Experimentally, unstrained ThSi (Pnma) has a volume of 24.08 Å³/atom (diffraction). PET-OMat-S (machine-learned potential) predicts that ThSi in P63/mmc (+1.5% uniaxial strain along [0001]) has an atomic volume of 34 Å3/atom.

r2SCAN gives CuIn3As2Se2 in P-4m2 (-3% uniaxial strain along [110]) a computed bandgap energy of 0.0 eV.